Calculated properties

* BaPd2SbBi [Pmm2]: DFT-PBE (remark: without LO-TO splitting) highest phonon wavenumber at q = 0 (without LO–TO splitting) 154 1/cm
* CdHg$_2$SeTe$_2$ [P3m1]: DFT-HSE06 computed E$_{gap}$ 0.20 eV
* In3GaP4 [P-43m], Te substituting for P, 12.5% Te: SCAN computed largest energy gap near the Fermi level 0.681 eV, computed HOMO-LUMO energy gap ΔE$_{HL}$ 0.000 eV [measured: In0.75Ga0.25P (P63mc): band gap = 1.6 eV (nanostructure, 10 K, photoluminescence assigned to band-to-band emission)]
* GaAlNAs [P3m1], (11-20) face, film thickness 7.1 Å: DFT (LDA) conduction band minimum below the vacuum level 4.19 eV
* In$_2$GaAlO$_6$ [R3], substitutional Sn on the Ga site, site fraction 1/4: revPBE computed largest energy gap near the Fermi level 1.900 eV, computed HOMO-LUMO energy gap ΔE$_{HL}$ 0.000 eV
* HfZr3O8 [Pmm2], Bi substituting for Zr (site 1 of 2), 1 in 6: DFT-PBE computed largest energy gap near the Fermi level 3.105 eV, computed HOMO-LUMO energy gap ΔE$_{HL}$ 0.000 eV
* SrCaBa2Zr4O12 [I4/mmm]: revPBE (remark: doubtful: it includes the strain energy of another functional's geometry) E$_{mix}$ (ref. SrBaZr$_2$O$_6$ and CaBaZr$_2$O$_6$, both P4/mmm) 0.367 meV atom⁻¹
* boron nitride [P-6m2], atomically thin sheet, 3L: HSE06@PBE VBM depth below vacuum 6.59 eV
* tin ditelluride [I4$_1$/amd], neutral Te vacancy, 24-atom host supercell, Te-rich regime: DFT-PBEsol defect formation enthalpy ΔH$_f$ 0.37 eV
* AgCu2Sn [P21/m], (010) surface, 4.5 Å film: MACE-MPA-0 (machine-learned potential) surface formation energy 0.65 J m⁻²
* tetragonal WSi2 [I4/mmm], Al substituting for Si, 1 in 18: DFT-PBE substitution energy 0.08 eV
* MoSSe [Cm], atomically thin sheet, 2L: HSE06@PBE computed smallest valence-to-conduction band gap at the same k-point 2.032 eV
* Nb3MoN4 [Pmm2], Sb substituting for Nb (site 3 of 3), 8.33% Sb: DFT-PBEsol average DOS within approximately ±0.4 eV of the Fermi level 0.283 states/eV per atom
* YCl, sheet: DFT-PBEsol vacuum work function 4.73 eV
* Sc$_2$Cd$_2$InGaC$_4$ [I-42m]: MACE-MPA-0 (machine-learned potential) volume per atom 16.7 Å³ per atom
* Ga$_3$PAsSb [Imm2], (010) face, film thickness 6.1 Å: DFT-PBEsol average distance from each atom to its closest neighbor 2.435 Å, slab thickness between the outermost nuclei 4.873 Å, minimum nearest-neighbour distance 2.339 Å
* HfTi6N7 [P-1], neutral Hf-on-Ti antisite (site 2 of 3), 28-atom cell: DFT-PBE average outward movement of the atoms coordinating the defect site 0.036 Å, maximum host-atom displacement 0.047 Å
* PtSeTe [P3m1], substitutional P on the Se site, 16.7% P-doped: LDA+SOC average DOS within approximately ±0.4 eV of the Fermi level 0.307 states/eV per atom
* L11 PtCu, (10-10) face, film thickness 5.5 Å: DFT-PBE surface formation energy 1.79 J m⁻²
* fcc silver: DFT-r2SCAN (remark: doubtful) average DOS within approximately ±0.2 eV of the Fermi level 0.264 states/eV per atom
* bismuth oxyselenide [I4/mmm], (100) face, film thickness 7.9 Å: DFT-PBE conduction band minimum below the vacuum level 3.43 eV
* Mg$_2$OsH$_6$ [Fm-3m], (111) face, film thickness 15.3 Å: DFT-PBE VBM depth below vacuum 5.16 eV
* Ti$_2$CN [R-3m], neutral Ti vacancy (next to 6 C), 32-atom simulation cell, with respect to the elemental phases: AM05 (remark: doubtful: it includes the strain energy of another functional's geometry) defect formation enthalpy ΔH$_f$ 8.32 eV
* SrHfSi3O9 [P-6c2]: DFT-PBEsol volume per atom 13.6 Å³ per atom
* H$_4$FeO$_2$Cl$_2$ [C2/m]: DFT-PBE (remark: doubtful) unit cell dimension a 8.015 Å [measured: a = 7.352, b = 8.561, c = 3.637 Å (298 K, X-ray powder diffraction, on the paper's own axes)]
* BeGeP$_2$ [I-42d], substitutional Al on the Be site, site fraction 1/8: revPBE (remark: doubtful: it includes the strain energy of another functional's geometry) substitution energy 0.64 eV
* GeSnO$_4$ [Cmmm], (010) face, film thickness 13.3 Å: DFT-r2SCAN computed E$_{gap}$ 1.57 eV
* body-centered cubic gold, (110) face, film thickness 11.5 Å: DFT-PBEsol vacuum work function 5.18 eV [measured: Au (fcc, Fm-3m): work function = 5.2 eV (single crystal, (110) face)]
* L12 TiZn$_3$, (111) face, film thickness 8.9 Å: SevenNet-l3i5 (machine-learned potential) surface formation energy 1.17 J m⁻²
* 2H-aluminum nitride, neutral N vacancy, 36-atom host supercell: DFT (LDA) (remark: doubtful: the moment doesn't fit the electron count, so bands are partly filled on this k-mesh) cell spin magnetic moment 0.554 μB, largest atomic spin magnetic moment 0.019 μB
* iridium ditelluride [P-3m1], atomically thin sheet, 2L: DFT (LDA) vacuum work function 5.05 eV [measured: IrTe2 (P-3m1): work function = 5.3 eV (single crystal, (001) face, 298 K, photoemission secondary-electron edge)]
* Mo$_4$S$_2$Se$_3$Te$_3$ [P3m1]: DFT-HSE06 computed largest energy gap near the Fermi level 0.229 eV, computed HOMO-LUMO energy gap ΔE$_{HL}$ 0.229 eV